Simulation summary

GGA-PBEsol run on cubic AuCa3N [Pm-3m] finished: net moment = 0.0 μB/atom
r²SCAN run on Si18BC16N [Pm] finished: energy of formation = -0.3 eV/atom
r²SCAN run on rhombohedral Fe3Mn2Ni3 [R3m] finished: largest atomic moment = 3.67 μB, magnetisation = 2.29 T, size of the spin polarisation at Fermi level = 68 %, lead of parallel spins over the best other order = 50 meV per magnetic atom
r²SCAN+rVV10 run on PbSn3O8 [P2/m] finished: bulk modulus = 194 GPa
GGA-PBEsol run on ScHfB4 [Immm] finished: bulk modulus = 232 GPa
isotropic Eliashberg theory in r²SCAN run on tetragonal CHfNTa [P4/mmm] finished: superconducting temperature by isotropic Eliashberg theory = 11.9 K
r²SCAN run on tetragonal AlBiCd2Cl4 [I4_1/amd] finished: volume = 34 Å³/atom
r²SCAN run on hexagonal Bi4CsHf3Te [P6/mmm] finished: shear modulus = 14 GPa, Young's modulus = 36 GPa
r²SCAN+rVV10 run on cubic BOs3Pa [Pm-3m], (110) surface finished: surface energy = 3.1 J/m2
r²SCAN, harmonic run on trigonal Hf3Nd3O14PbSb [P3_121], element: Pb finished: lowest optical phonon at Γ (negative if imaginary) by r2SCAN = 30 cm⁻¹, highest phonon at Γ without the LO shift by r2SCAN = 776 cm⁻¹, lowest phonon among the waves that double the cell (negative if imaginary) by r2SCAN = 24 cm⁻¹, most imaginary phonon (negative, or 0 if there is none) by r2SCAN = 0 cm⁻¹, top of the phonon spectrum by r2SCAN = 786 cm⁻¹, mean phonon frequency by r2SCAN = 318 cm⁻¹
Boltzmann equation in r²SCAN run on tetragonal AlBe2LiS4 [I-4], temperature: 300 finished: mean lattice thermal conductivity at 300 K by the Boltzmann equation in r2SCAN = 37.95 W/(m K), lattice thermal conductivity in r2SCAN at 300 K in the worst direction = 35.2 W/(m K), ratio of the best direction's lattice thermal conductivity to the worst's at 300 K by the Boltzmann equation in r2SCAN = 1.12, mean width of the phonons, as a share of their frequency, at 300 K by the Boltzmann equation in r2SCAN = 0.54 %, share of the lattice thermal conductivity that is tunnelling between modes at 300 K by the Boltzmann equation in r2SCAN = 0.28 %
r²SCAN run on Mn2Co4AlSn [R-3m], (01-12) surface finished: surface energy = 2.2 J/m2
r²SCAN+rVV10 run on tetragonal Ag2GeTe4Zn [I-4], temperature: 300 finished: lattice thermal conductivity in its best direction at 300 K by the Boltzmann equation in r2SCAN = 1.25 W/(m K), mean lattice thermal conductivity with one isotope of each element at 300 K by the Boltzmann equation in r2SCAN = 1.25 W/(m K), share of the heat-carrying phonons' scattering that is by four-phonon collisions at 300 K by the Boltzmann equation in r2SCAN = 26.1 %, free path beyond which half of the heat is carried at 300 K by the Boltzmann equation in r2SCAN = 45.0 nm, lattice thermal conductivity along a at 300 K by the Boltzmann equation in r2SCAN = 1.24 W/(m K), lattice thermal conductivity along b at 300 K by the Boltzmann equation in r2SCAN = 1.24 W/(m K)
r²SCAN run on YAgO2 [R-3m] finished: shear modulus = 30.9 GPa, Young's modulus = 85.2 GPa
r²SCAN run on Ca2BN2Cl [R-3m], (0001) surface finished: surface energy = 0.6 J/m2
r²SCAN run on monoclinic GaPd8Pt2 [C2/m] finished: plasma energy in r2SCAN = 4.05 eV, resistivity at 300 K of a square wire 8 nm wide in r2SCAN = 36.7 μΩ cm, phonon-limited resistivity at 77 K by Ziman's formula = 4.24 μΩ cm, Drude lifetime of the electrons at 300 K in r2SCAN = 12.8 fs, rise of the phonon-limited resistivity with temperature at 300 K in r2SCAN = 0.352 % per K, ratio of the highest to the lowest resistivity by direction in r2SCAN = 1.35
r²SCAN run on monoclinic Bi2CsRb [P2_1] finished: density = 5.32 g/cm³, energy above competing phases = 4 meV/atom, cohesive energy = 2.01 eV/atom
r²SCAN+U, of the electrons alone, at long wavelengths run on trigonal AlCo2Cu3O6 [P-3m1] finished: refractive index = 2.597, birefringence = 0.328
r²SCAN run on orthorhombic C4IrSc3 [Immm] finished: volume = 12 Å³/atom; vs experiment: C4IrSc3 (C2/m): volume = 11.57 Å³/atom (diffraction)
r²SCAN+rVV10 run on spinel MgO4Rh2 finished: volume = 11 Å³/atom; vs experiment: volume = 11.08 Å³/atom (diffraction)
r²SCAN+U run on tetragonal NiO2Pd [I4_122] finished: density = 6.96 g/cm³, energy above competing phases = 93 meV/atom
r²SCAN run on tetragonal NbSnZr [I4/mmm] finished: density = 7.89 g/cm³, energy above competing phases = -10 meV/atom, cohesive energy = 5.59 eV/atom, states at Fermi level = 0.50 per eV per atom
r²SCAN run on monoclinic MgS2Sb2Se2 [C2/m] finished: energy of formation = -0.7 eV/atom
r²SCANh run on Mg2Ti3O8 [Pmn21] finished: electronic permittivity = 4.27, lowest optical vibration at Γ = 85 cm⁻¹, highest vibration at Γ, with the longitudinal shift = 799 cm⁻¹
HSE run on trigonal As8Cl8FGa8Ge2H9 [P3m1] finished: calculated least direct gap = 1.57 eV, calculated band gap with spin-orbit coupling = 1.46 eV
r²SCAN+D4 run on tetragonal AgI [P4/nmm] finished: net moment = 0.0 μB/atom
r²SCAN run on ZnHfO3 [R-3c], (01-12) surface finished: surface energy = 1.3 J/m2
r²SCAN run on orthorhombic AsGd2O2 [Cmce] finished: energy of formation = -2.9 eV/atom
AMSET (on HSE06's bands) run on HgGaAlSiAs4 [I-4], wavelength: 940, thickness: 600, diameter: 5, bias: 1.2, gap: HSE06, bands: hse06 finished: mobility of electrons in the photodiode = 2198.2 cm²/(V s), mobility of holes in the photodiode = 224.6 cm²/(V s)
Boltzmann equation in r²SCAN run on rhombohedral C4GaNSi4 [R3m], temperature: 300 finished: mean lattice thermal conductivity at 300 K by the Boltzmann equation in r2SCAN = 169.62 W/(m K), lattice thermal conductivity in r2SCAN at 300 K in the worst direction = 76.1 W/(m K), ratio of the best direction's lattice thermal conductivity to the worst's at 300 K by the Boltzmann equation in r2SCAN = 2.84, mean width of the phonons, as a share of their frequency, at 300 K by the Boltzmann equation in r2SCAN = 0.19 %, share of the lattice thermal conductivity that is tunnelling between modes at 300 K by the Boltzmann equation in r2SCAN = 0.05 %
DFT-LDA run on Pd3Zn [P4/mmm] finished: net moment = 0.0 μB/atom
r²SCAN+U run on Ba2NiTeO6 [Fm-3m] finished: net moment = 0.0 μB/atom